Within PBE+D3(BJ), the point defect Cl_S (next to 3 Mo) in MoVS4 (space group P-6m2, #187) (1-in-16 replacement) is found to have a substitution energy of 0.6 eV.

Within GGA-PBEsol, the neutral point defect V_Ca in calcium sulfide (CaS) (space group I4/mmm, #139) (-1.5% biaxial strain in the (001) plane, 32-atom supercell) (remark: doubtful: the moment doesn't fit the electron count, so bands are partly filled on this k-mesh) is found to have a net spin moment of the cell of 0.779 μB and a largest spin moment on one atom of 0.082 μB.

Within PBE+D3(BJ), a sheet of In2SeS (space group R3m) (2 layers) (remark: doubtful) is found to have an electron affinity of 4.9 eV.

The point defect S_Te in 2H-tungsten ditelluride (1-in-16 replacement) was studied in rev-vdW-DF2, where its lattice constant a equals 3.511 Å, its lattice constant c equals 14.10 Å, its mean distance from the doped site to its 3 nearest neighbours equals 2.431 Å and its change in volume per atom equals -1.509 %.

The (100) surface plane of GeSi5 (space group Imm2, #44) (H-passivated thin film, t = 3.9 Å) was studied in GGA-PBEsol, where its surface energy relative to the bulk and H2 molecules equals 0.198 J/m².

Within PBE+D3(BJ), a sheet of BiSbTe3 (space group R3m, #160) (2 monolayers) is found to have a calculated smallest direct gap of 0.482 eV.

Within r²SCAN, the point defect Co_Ru in orthorhombic ruthenium diboride (1-in-8 replacement) is found to have a lattice constant a of 2.866 Å, a lattice constant b of 4.617 Å, a lattice constant c of 4.008 Å, a mean distance from the doped site to its 8 nearest neighbours of 2.123 Å and a change in volume per atom of -1.581 %.

Within GGA-PBEsol, the point defect Sn_Ga in YScGaN3 (space group P3m1, #156) (1-in-4 replacement) is found to have a substitution energy of 0.8 eV.

Within GGA-PBE, the (001) surface of WNi4 (space group I4/m) (3.6 Å film) is found to have a density of states within about 0.2 eV of the Fermi level of 1.241 states/eV per atom.

Within PBE+D3(BJ), a sheet of cadmium chloride (CdCl2) (space group P-4m2, #115) (layer count 1) is found to have a mean distance to the nearest neighbour of 2.499 Å, a height between the outermost atoms of 3.035 Å and a lattice constant a of 3.971 Å.

Within GGA-PBE, a (001) film of NiB (about 9 Å thick, with P for the outermost B) is found to have a density of states within about 0.2 eV of the Fermi level of 0.320 states/eV per atom.

zinc-blende gallium nitride (space group F-43m, #216) was studied in r²SCAN, where its formation energy equals -0.6 eV/atom. Measurements on GaN (P63mc) find a formation enthalpy of -130 kJ/mol (a quantity whose measured values have been debated).

The neutral point defect V_N (next to 6 Ti) in HfTi2N3 (space group P-3m1, #164) (24 atoms per supercell) was studied in LDA, where its density of states within about 0.4 eV of the Fermi level equals 0.416 states/eV per atom.

Within HSE06@PBE, a sheet of Bi2InSbS2Te4 (space group Pm, #6) (3 monolayers) (remark: doubtful) is found to have an electron affinity of 4.2 eV.

Within r²SCAN, a sheet of TaMoSe4 (space group C2/m, #12) (layer count 1) (remark: doubtful: it includes the strain energy of another functional's geometry) is found to have a formation energy of -0.8 eV/atom.

Within PBE+D3(BJ), the (0001) surface plane of β-silicon nitride (space group P63/m, #176) (7.3 Å thick layer) is found to have an electron affinity of 4.1 eV. In experiments on Si3N4 (amorphous), the electron affinity is 2.1 eV.

Within PET-OMat-S (machine-learned potential), NiAgCu2 (space group P3m1, #156) is found to have a volume of 13 Å³/atom.

Within GGA-PBEsol, wurtzite magnesium selenide (space group P63mc, #186) is found to have a static dielectric constant of 7.

cubic barium titanate (space group Pm-3m, #221) was studied in BLYP, where its volume equals 14 Å³/atom. Measurements on it find a volume of 12.86 Å³/atom (diffraction).

Zr5CN4 (space group R-3m, #166) was studied in MACE-MPA-0 (machine-learned potential), where its formation energy equals -1.6 eV/atom.

Within PET-OMat-S (machine-learned potential), ordered Cs0.5Rb0.5LuSe2 (space group C2/m, #12) is found to have a lowest optical phonon at the zone centre (negative if imaginary) of 49.96 cm⁻¹.

Bi2InSbTe6 (space group Pm, #6) was studied in PET-OMat-S+D3(BJ) (machine-learned potential), where its lowest optical phonon at the zone centre (negative if imaginary) equals 40.98 cm⁻¹.

Within GGA-PBE, Si2CGe (space group R3m, #160) is found to have a formation energy of 0.4 eV/atom.

Within GGA-PBE, the neutral point defect V_Mg in ordered Mg0.5Zn0.5F2 (space group Cmmm, #65) (biaxially strained by -2% in the (001) plane (tetragonal {001}), cell of 24 atoms) (remark: doubtful) is found to have a net spin moment of the cell of 2 μB.

Within GGA-PBEsol, a neutral O vacancy in Au2O (space group Pn-3m) (24-atom cell, Au-rich) is found to have a formation energy of 0.4 eV.

The (100) surface plane of rutile hafnium oxide (7.3 Å thick layer) was studied in GGA-PBE, where its surface energy equals 1.3 J/m2.

The (110) surface plane of MgLiSn (space group F-43m, #216) (4.5 Å thick layer) was studied in LDA, where its work function equals 3.1 eV.

Within GGA-PBEsol, the (010) surface of Sn2SiGe3 (space group Cm) (8.5 Å film, hydrogen-capped) (remark: doubtful: it includes the strain energy of another functional's geometry) is found to have a surface energy relative to the bulk and H2 molecules of 0.357 J/m².

Within PET-OMat-S (machine-learned potential), the (100) surface plane of B3NP2 (space group Imm2, #44) (7.5 Å thick layer) is found to have a surface energy of 1.1 J/m2.

Within GGA-PBE, ordered AlP0.5Sb0.5 (space group R3m, #160) is found to have a lattice constant a of 4.142 Å, a lattice constant c of 20.41 Å, a density of 3.396 g/cm³, a mean distance to the nearest neighbour of 2.468 Å and a shortest distance between two atoms of 2.387 Å.

Within WC, the point defect Mn_Hf in HfTa2C3 (space group I4/mmm, #139) (1-in-5 replacement) is found to have a density of states within about 0.4 eV of the Fermi level of 0.327 states/eV per atom.

The neutral point defect V_Al (next to 8 Al, 1 Nb and 3 Ti) in TiNbAl6 (space group C2/m, #12) (relative to the pure elements, supercell of 24 atoms) was studied in PW91 (remark: doubtful: it includes the strain energy of another functional's geometry), where its formation energy equals 2.6 eV.